Simulation summary

Task: estimate the r2SCAN+rVV10 result for In2AsSb (P-4m2) (remark: doubtful: it includes the strain energy of another functional's geometry).
Answer: ΔE_f -0.25 eV atom⁻¹

Task: estimate the GGA-PBEsol result for luberoite (Pt5Se4) (biaxially strained by -4.5% in the (001) plane).
Answer: V/N 17.6 A^3/atom
Experiment gives unstrained Pt5Se4 (P21/c) a volume of 18.35 Å³/atom (diffraction).

Task: estimate the revTPSS result for orthorhombic lanthanum tantalate (remark: doubtful: it includes the strain energy of another functional's geometry).
Answer: ΔE_f -3.20 eV atom⁻¹

Task: estimate the PBE+D4 result for CuLi2Sb (Fm-3m).
Answer: ΔE_f -0.26 eV atom⁻¹

Q: What does LAK give for Pb3SnS4 (P4/mmm) (biaxially strained by +1.6% in the (110) plane)?
A: The V/N is 28.4 A^3/atom.

Q: What does GGA-PBEsol give for ScGeSbTe4 (I-4m2)?
A: The a-axis lattice constant is 5.942 Å, the unit cell dimension c is 11.68 Å, the ρ is 6.041 g/cm3 and the average nearest-neighbor distance is 2.889 Å.

Q: What does WC give for TaNbSe5 (I4mm)?
A: The average DOS within approximately ±0.2 eV of the Fermi level is 0.533 states/eV per atom.

Task: estimate the PBE+D3(BJ) result for W2Mo2S7Se (Cm) (biaxially strained by -2.4% in the (100) plane).
Answer: a-axis lattice constant 25.22 Å, lattice constant b 3.090 Å, unit cell dimension c 5.351 Å, ρ 7.030 g/cm3, average nearest-neighbor distance 2.398 Å and shortest S–X distance (X in the first shell) 2.380 Å